First-principles data

## HgMoO4 (C2/c)
HSE results
volume: 14.2 Å³ per atom
experiment: volume 13.58 Å³/atom (diffraction)

## Rb3ScV2O8 (No. 164)
r²SCAN results
shear modulus: 30 GPa
Young's modulus: 76 GPa

## ScNbC2 (No. 166)
r²SCAN+rVV10 results
bulk modulus: 238 GPa

## Mo5C2 (No. 15), (100)-oriented surface
r²SCAN results
work function: 3.96 eV

## Ti4Cu2In5 (No. 10), (10-1)-oriented surface
r²SCAN results
surface energy: 1.03 J/m²

## SnO2 (stannic oxide) (No. 154)
HSEsol results
magnetic moment: 0.00 μB per atom

## gamma-CuMoO4 (P-1)
HSE results
remark: the magnetic order is undecided
magnetic moment: 0.00 μB per atom

## ThCr2Si2-type SrPd2Sb2, (102)-oriented surface
r²SCAN results
work function: 3.60 eV

## Zr3N (R-3c), interstitial F
r²SCAN results
binding energy of one added F atom: 4.02 eV
volume that one added F atom takes up: 2.3 Å³
change of the cell's net moment with one F atom added: 0.00 μB

## GeSeCl2 (No. 52)
HSE results
theoretical least direct gap: 3.47 eV
theoretical band gap with spin-orbit coupling: 3.41 eV

## Sc4O5 (No. 87), (130)-oriented surface
r²SCAN results
remark: on (130), next to Sc
barrier to splitting adsorbed H2 in r2SCAN: 0.09 eV
transition-state energy for splitting H2 in r2SCAN: -0.07 eV
energy of H2's fragments side by side in r2SCAN: -1.22 eV

## CdPtF6 (R-3)
r²SCAN results
formation energy: -1.92 eV per atom